Tl2Au2P2Se6 (C2/m): theory against experiment

Volume
- calculated, DFT-r2SCAN: 27.18 Å³/atom
- calculated, r²SCAN+rVV10: 26.03 Å³/atom
- calculated, DFT-PBE: 28.31 Å³/atom
- lab: 25.81 Å³/atom (175 K, diffraction)